Calculated properties

Task: estimate the vdW-DF2 result for tetragonal zircon BiVO4 (I41/amd).
Answer: calculated bandgap 2.74 eV

Task: estimate the G₀W₀@PBE result for LaPO4 (#14) (r2SCAN-optimized structure).
Answer: calculated bandgap 8.75 eV
In the lab, LaPO4 (P21/c) shows an optical gap of 8.0 eV (host exciton creation energy near 10 K).